HSE06@PBE gives In at the Ga position in ordered Ga0.5Al1.5O3 (R3) (1 out of 4) a theoretical largest eigenvalue gap in the neighborhood of the Fermi level of 6.255 eV and a theoretical electronic gap between occupied and empty levels of 6.255 eV. Measurements on Ga0.5Al1.5O3 (alloy, R-3c) find a band gap of 7.88 eV (film, XPS energy-loss onset).

DFT (LDA) gives P at the Ge position in ordered Sn0.375Si0.125Ge0.5 (P-43m) (x_P = 12.5%) a near-Fermi-level density of states (DOS, window half-width ≈ 0.4 eV) of 0.174 states/eV per atom.

DFT-PBE predicts that ordered PdSe0.5Te0.5 (11-20) (P-6m2) (thickness t = 6.1 Å) has a work function φ of 4.76 eV.

DFT-PBE gives Al2PtCo (110) (P4/mmm) (thickness t = 8.5 Å) a magnetization M of 0.02 μB/atom.

DFT-PBEsol gives a nanosheet of WTi2Se3Te3 (remark: doubtful: the cell and its end members may not have kept one structure) a mixing enthalpy ΔH_mix with respect to TiSeTe and WSeTe in the same 2D structure of 54.16 meV per atom.

SevenNet-l3i5 (machine-learned potential) predicts that neutral Al on the Y site in yttrium monoaluminate (Imma) (40 atoms per supercell, pure elements as reference) has a defect formation energy of 3.54 eV.

r2SCAN+SOC gives copper indium oxide (11-20) (P3m1) (thickness t = 3.4 Å) a theoretical band-gap energy of 1.04 eV.

MACE-MPA-0 (machine-learned potential) gives the (11-20) surface of AlB2-type VB2 (P6/mmm) (6.0 Å film) a surface formation energy of 3.12 J/m^2.

PBEsol+D3 gives the (11-20) surface of Hg2Zn3S4Se (R3m) (5.9 Å film) a theoretical band-gap energy of 2.03 eV.

DFT-PBE gives Rh2SrGe2 (101) (I4/mmm) (thickness t = 11.8 Å) a work function φ of 4.31 eV.

DFT-PBE predicts that ordered Si0.5Ge0.5 (P3m1) has a unit-cell parameter a of 3.954 Å and a unit-cell parameter c of 6.519 Å.

DFT-PBE gives a neutral C-site vacancy (next to 3 Si and 1 W) in WSiC2 (P6_3mc) (supercell size: 32 atoms) an avg. 1NN radial relaxation around the defect (+ outward, − inward) of -0.165 Å and a maximum host-atom displacement Δr_max of 0.331 Å.

mBJ gives P at the O position (next to 1 Ge, 1 Si and 1 Sn) in ordered Sn0.5Si0.25Ge0.25O2 (Immm) (1 out of 16) a total spin moment per cell of 1 μB and a highest spin moment of any atom of 0.508 μB.

rev-vdW-DF2 gives B11 AgZr (remark: doubtful: it includes the strain energy of another functional's geometry) a formation enthalpy of -0.15 eV atom⁻¹.

DFT-PBEsol predicts that TaTiSi4 (Amm2) has a formation enthalpy of -0.52 eV atom⁻¹.

DFT-PBEsol predicts that Si substituting for Ga (site 1 of 3) in Ga3Al3P2As4 (P3m1) (16.7% Si) has a unit-cell parameter a of 3.963 Å, a unit-cell parameter c of 19.31 Å, an average nearest-neighbor distance at the 4-coordinate dopant site of 2.361 Å and an atomic volume change ΔΩ/Ω0 of -0.192 %.

PBE+D3(BJ) gives ordered Hf0.5Ti0.5SnS4 (P1) a unit-cell parameter a of 3.574 Å, a b lattice parameter of 6.302 Å and a unit-cell parameter c of 12.03 Å.

DFT-PBEsol predicts that PdCoGe2 (100) (Pmn2_1) (thickness t = 5.1 Å) has a mean nearest-neighbor separation of 2.344 Å, a film thickness (nucleus to nucleus) of 3.631 Å and a closest atom–atom distance of 2.295 Å.

r2SCAN+SOC predicts that GaZnPtSr (11-20) (R3m) (thickness t = 6.5 Å) has a near-Fermi-level density of states (DOS, window half-width ≈ 0.2 eV) of 0.367 states/eV per atom.

DFT-HSE06 predicts that the (010) surface of AlNbO4 (Pbcn) (11.3 Å film) has a theoretical minimum direct band gap of 4.337 eV.

BLYP predicts that the (101) surface of RuNi (P4/mmm) (6.4 Å film) has a work function φ of 4.44 eV.

DFT-PBE gives Cu4Zn2ZrGeS8 (Amm2) (remark: doubtful: it includes the strain energy of another functional's geometry) a formation enthalpy of -0.61 eV atom⁻¹.

DFT-r2SCAN predicts that neutral Cu on the Sb site in MnCuSb (I-4m2) (24 atoms per supercell, pure elements as reference) (remark: doubtful: it includes the strain energy of another functional's geometry) has a defect formation energy of 1.35 eV.

DFT-r2SCAN gives O at the N position (site 1 of 2) in Hf3CN2 (C2/c) (1 out of 12) a near-Fermi-level density of states (DOS, window half-width ≈ 0.4 eV) of 0.224 states/eV per atom.